DFT results

Q: What does LDA give for ilmenite-type magnesium metastannate (R-3, No. 148) (remark: doubtful: it includes the strain energy of another functional's geometry)?
A: The E_form is -2.3 eV/atom.

Task: estimate the PET-OMAD-S (machine-learned potential) result for Ag6STeI2 (C2, No. 5).
Answer: E_form -0.1 eV/atom

Task: estimate the PBE result for lead disulfide (I4/mcm, No. 140) (remark: doubtful: the gap is so narrow that the bands may be crossed or inverted).
Answer: calculated minimum direct energy gap 0.678 eV

Experimentally, Cs3Sb (Fm-3m) has a band gap of 1.6 eV (DO3).
Task: estimate the GLLB-SC result for cubic tricesium antimonide.
Answer: calculated band gap 2.7 eV

Measurements on Al0.75Ga0.25N (alloy, wurtzite, P63mc) find a band gap of 5.25 eV (film, 300 K, deep-UV photoluminescence).
Task: estimate the GW (G0W0 from PBE) result for GaAl3N4 (P3m1, No. 156).
Answer: calculated band gap 4.8 eV

Task: estimate the LDA result for PdPt2NiSi4 (Pm, No. 6).
Answer: calculated band gap 0.0 eV

Task: estimate the PBEsol result for Mg4Hg2SeSTe4 (C2, No. 5).
Answer: E_form -0.7 eV/atom

Task: estimate the PBEsol result for LaAlSc2O6 (P4/mmm, No. 123).
Answer: E_form -2.6 eV/atom

Q: What does SevenNet-0 (machine-learned potential) give for Al2B2N3P (Pmm2, No. 25) (remark: doubtful: it includes the strain energy of another functional's geometry)?
A: The E_form is -0.3 eV/atom.

Task: estimate the r²SCAN result for HfCoNiSi2 (Cccm).
Answer: N(E) within ~0.4 eV of EF 0.536 states/eV per atom

As measured, unstrained MoP (P-6m2) has a volume of 14.35 Å³/atom (diffraction).
Task: estimate the PBEsol result for WC-type molybdenum monophosphide (-1% biaxial strain in the (0001) plane).
Answer: V/N 14 Å³ per atom

Q: What does PET-OMat-S (machine-learned potential) give for TaW4N5 (P-6m2, No. 187)?
A: The bulk modulus is 353 GPa.

Task: estimate the MACE-MPA-0 (machine-learned potential) result for tetranickel nitride (Pm-3m, No. 221) (+0.5% biaxial strain in the (110) plane).
Answer: strain energy 0.472 meV per atom and average in-plane stress (σxx + σyy)/2 (tensile > 0) 1.511 GPa

Q: What does r²SCAN+D3(BJ) give for TiWO5 (I4mm, No. 107)?
A: The V/N is 17 Å³ per atom.

Task: estimate the PBEsol result for Ca2VGeO6 (P4/mmm, No. 123).
Answer: V/N 11 Å³ per atom

In the lab, AlSb (F-43m) shows a Poisson's ratio of 0.268 (isotropic average of measured elastic constants), a Vickers hardness of 3.4 GPa, a longitudinal speed of sound of 4.85 km/s (298 K), a transverse speed of sound of 2.84 km/s and a Debye temperature of 292 K (zincblende, 300 K).
Q: What does PBE give for AlSb (F-43m)?
A: The Poisson's ratio νH in the Hill approximation is 0.245, the Vickers hardness (empirical model) is 4.522 GPa, the polycrystalline longitudinal elastic wave velocity vl is 4.671 km/s, the transverse wave speed cT in a polycrystalline solid is 2.715 km/s and the elastic-constant Debye temperature TD is 287.4 K.

Task: estimate the PBE result for Fe3C2Ge (P6_3/mmc, No. 194).
Answer: N(E) within ~0.4 eV of EF 0.744 states/eV per atom, spin polarisation of the electronic states near the Fermi level -34.16 % and maximum local spin moment 1.345 Bohr magnetons

Q: What does LDA give for AlCu (Pm-3m, No. 221) (at 2 GPa)?
A: The N(E) within ~0.2 eV of EF is 0.336 states/eV per atom.

Q: What does revPBE give for InB5N6 (Amm2, No. 38) (remark: doubtful: it includes the strain energy of another functional's geometry)?
A: The E_form is -0.5 eV/atom.

Q: What does r²SCAN give for Ru2Al9 (P2_1/c, No. 14)?
A: The N(E) within ~0.4 eV of EF is 0.355 states/eV per atom.

Task: estimate the rev-vdW-DF2 result for WMo2ReS8 (Imm2) (+1.6% biaxial strain in the (010) plane) (remark: doubtful).
Answer: N(E) within ~0.4 eV of EF 0.253 states/eV per atom

In experiments on Mo (Im-3m), the C44 is 109 GPa (bcc, single crystal, 300 K).
Q: What does LDA give for molybdenum (Im-3m, No. 229)?
A: The second-order elastic constant C44 is 108.7 GPa.

Q: What does PET-OMat-S (machine-learned potential) give for rock-salt gallium monophosphide?
A: The energy relative to zinc blende is 410.6 meV per atom.

Task: estimate the LAK result for Hf2Zr2C3N (R-3m, No. 166) (-1.2% biaxial strain in the (0001) plane).
Answer: calculated band gap 0.0 eV